## antiperovskite K3OI, temperature: 900, bands: hse06, carriers: holes, doping: 19
strained cells' levels (r2SCAN, without spin-orbit coupling) results
hole deformation potential Ξh: 1.9 eV

## Mn16Ge3SbTe8 (Cm)
r2SCAN results
ΔHf: -0.34 eV/atom

## spinel Rh2CoO4, start: r²SCAN
spin-polarised G0W0@r2SCAN (with r2SCAN+U's spin-orbit coupling added) results
spin–orbit-corrected G₀W₀(r²SCAN) bandgap: 1.85 eV
conduction band edge spin splitting (r2SCAN+G0W0 with SOC): 0.00 eV
spin-orbit-corrected offset of the lowest empty d level above EC in single-shot GW starting from r2SCAN: 0.00 eV

## HfSeS2 (P21/m), temperature: 300
Boltzmann equation in r2SCAN+rVV10 results
lattice thermal conductivity (κxx + κyy + κzz)/3 at 300 K (r2SCAN, BTE): 10.16 W/m·K
κ_lat along the lowest-conductivity axis (T = 300 K, r2SCAN+rVV10): 1.49 W/m·K
anisotropy factor κ_lat(max)/κ_lat(min) at T = 300 K from the BTE with the r2SCAN meta-GGA: 13.80
r2SCAN+vdW average phonon linewidth-to-frequency ratio at 300 K: 1.0 %
coherence fraction κC/(κP + κC) at 300 K from r2SCAN BTE calculations: 0.80 %

## AlLaBa3GeO8 (P21)
r2SCAN results
elastic shear modulus: 41 GPa
Young's modulus (Y): 105 GPa

## Mo2Ta (P-3m1), (11-20) surface plane
r2SCAN results
specific surface energy: 3.00 J/m²

## SnRb4CsP3 (P21/c)
r2SCAN+rVV10 results
computed direct gap Eg^dir: 1.15 eV

## orthorhombic-I ZrO2
r2SCAN results
volume per atom: 11.3 Å³ per atom
observed: ZrO2 (P21/c): volume 11.70 Å³/atom (diffraction)

## ordered Al2Ge0.5Si0.5As2 (Pmn21)
HSE06 results
total magnetic moment per atom: 0.00 Bohr magnetons per atom

## ThGd2CaAs4 (P2/m), (111) surface plane
r2SCAN+rVV10 results
specific surface energy: 0.83 J/m²

## CsSi8H (P21/m), wavelength: 193
HSE06 results
193 nm refractive index calculated with the HSE06 hybrid functional: 1.26
birefringence Δn (λ = 193 nm, HSE06 bands): 0.181

## Cs7O2I3 (Cmmm)
r2SCAN+rVV10 results
volume per atom: 40.4 Å³ per atom

## ZnH2 (P42/mnm), carriers: electrons
a model fitted to full electron-phonon transport (PBEsol, on bands fitted to HSE06's) results
maximum n-type power factor (direction-averaged, from a model fitted to full matrix elements): 42 μW/(cm K²)

## PdRa6Te3 (P-3m1)
r2SCAN+rVV10 results
total magnetic moment per atom: 0.00 Bohr magnetons per atom

## Nb4As3N (P63/mmc), (10-12) surface plane
r2SCAN results
vacuum work function: 4.00 eV

## Cs4SiTe4 (P-43n)
r2SCAN+rVV10 results
bulk elastic modulus: 15 GPa

## CuGe2P3 (Cc)
r2SCAN+rVV10 results
total magnetic moment per atom: 0.00 Bohr magnetons per atom

## ordered Zr0.5Ti0.5N (R-3m)
r2SCAN results
ΔHf: -1.89 eV/atom

## Sc2PtB3C3Bi (R3)
r2SCAN results
bulk elastic modulus: 120 GPa

## In3FeO6 (Ia-3), (111) surface plane
r2SCAN+U results
IP: 6.25 eV

## Ba3CeTe7 (Imm2), temperature: 600, bands: hse06, carriers: holes, doping: 19
r2SCAN's bands fitted to HSE06's (with spin-orbit coupling) results
band gap used in the calculation (HSE06 with spin-orbit coupling): 0.80 eV

## RuNa4Ge (P4/nmm)
r2SCAN results
volume per atom: 29.5 Å³ per atom

## Bi8SnSe (R-3m)
r2SCAN+rVV10 results
total magnetic moment per atom: 0.00 Bohr magnetons per atom

## Pt5Si3 (Pbam), (111) surface plane
r2SCAN results
remark: perhaps lowered by a distortion
specific surface energy: 1.16 J/m²